Computed values

formula & space group & case & method & remark & average volume per atom [Å³/atom] & lab value \\
\hline
Ca₂Sc₂O₅ & C2/m, monoclinic & - & r2SCAN & - & 12.9 & - \\
LuOH & R3̄m, rhombohedral & - & r2SCAN & - & 11.7 & - \\
Tl₃BiTe₄ & I4/mmm, tetragonal & - & LDA & - & 31.5 & - \\
TiNi₂As₂ & P3̄m1, trigonal & - & vdW-DF-cx & - & 15.1 & - \\
CdVO3 & Cmcm & - & LDA & - & 15.7 & CdVO3 (Pnma): volume = 13.39 Å³/atom (diffraction) \\
TiMnRhPb & F-43m & - & HISS & - & 15.2 & - \\
LuYRu₂Si₂ & P4mm, tetragonal & - & HSE06 & - & 18.7 & - \\
CrB-type NiB & - & - & PBEsol & - & 7.8 & volume = 8.02 Å³/atom (diffraction) \\
MnFe₂Ni & P4/mmm, tetragonal & under 2.5 GPa pressure & AM05 & doubtful: it relaxed to a cell whose proportions differ from the given one's by over 8% & 10.1 & - \\
SbSeCl & P3m1, trigonal & - & rev-vdW-DF2 & - & 28.0 & - \\
BaAgZn₂ & Fm3̄m, cubic & - & PBEsol & - & 22.8 & - \\
RbCrS₂ & R3m, rhombohedral & - & HSE06 & - & 21.6 & - \\
NiAlGa & Amm2, orthorhombic & - & r2SCAN+rVV10 & - & 14.8 & - \\
InGa₃P₂Sb₂ & P4̄m2, tetragonal & - & LDA & - & 24.8 & - \\
RhSn₂ & I4/mcm, tetragonal & - & HSE06 & - & 19.4 & volume = 19.37 Å³/atom (diffraction) \\
NiPd₂O₄ & Cmmm, orthorhombic & - & GAM & - & 12.5 & - \\